With r2SCAN meta-GGA, we obtain for CsGe in P-43n a mean atomic volume of 40.7 Å3/atom. As measured, it has a volume of 39.77 Å³/atom (296 K, diffraction).